First-principles data

Li3 S1 Se3 Ta1 [Cm, #8] | HSEsol (remark: without LO-TO splitting) | highest Γ-point phonon frequency 417 cm-1
Ba3 S1 Se3 Sr3 Te2 [Cm, #8] | PBEsol | formation energy -1.96 eV per atom
F7 In1 La1 Lu1 [Amm2, #38] | BEEF-vdW | calculated smallest direct gap 4.408 eV
Al1 Sr1 [I4/mmm, #139], cell parameters taken from BaAl | r²SCAN | DOS near EF (about ±0.2 eV) 0.627 states/eV per atom
Mn2 W1 [I4/mmm, #139] | r²SCAN | calculated band gap 0.00 eV
Cl2 S1 Zn2 [P-3m1, #164] | HSE06+BSE | binding energy of the lowest Q = 0 exciton 0.410 eV | E_opt (first bright exciton) 2.802 eV | real part of the complex refractive index at 589 nm with excitonic effects 2.460
Ag1 Se2 Y1 [P-421m, #113] | r²SCAN+D3(BJ)-ATM | volume per atom 24.2 Å³/atom
Cu1 Ru1 [P4/nmm, #129] | HSE06 (remark: doubtful: it includes the strain energy of another functional's geometry) | formation energy 0.20 eV per atom
hexagonal Pd2Ge, +1.8% shear, axes [0001] and [11-20] | r²SCAN+D3(BJ)-ATM | DOS near EF (about ±0.2 eV) 0.234 states/eV per atom | strain energy 1.299 meV per atom | stress in shear 1.545 GPa
Au1 Ir1 La1 [P-6m2, #187] | PBEsol | bulk resistivity × MFP, basal plane 12.12 10⁻¹⁶ Ω m² | c-axis resistivity scaling figure of merit (ρ0λ) 21.97 10⁻¹⁶ Ω m²
Hg1 Mg1 Se2 [Cm, #8] | HSE06 | formation energy -0.86 eV per atom
Cu2 Ni1 Sn4 [C2/m, #12] | HSE06 | DOS near EF (about ±0.2 eV) 0.268 states/eV per atom
orthorhombic TiPd martensite, +3.38% shear, axes [001] and [100] | r²SCAN | mean nearest-neighbour (NN) spacing 2.705 Å | shortest Ti–neighbor distance in the first coordination shell 2.705 Å | largest Ti–ligand distance in the first coordination shell 3.106 Å
Al1 B2 Ga1 N4 [Pm, #6] | PBEsol | K0 265 GPa
Al2 O3 [P63/mmc, #194], at p = 4 GPa | r²SCAN | calculated smallest direct gap 5.411 eV; vs observed: Al2 O3 (R-3c) at ambient pressure: band gap 9.57 eV (at an unstated temperature, by vacuum ultraviolet spectroscopy)
K2CdSiSe4 [I-4] | rev-vdW-DF2 (remark: without LO-TO splitting) | highest Γ-point phonon frequency 391 cm-1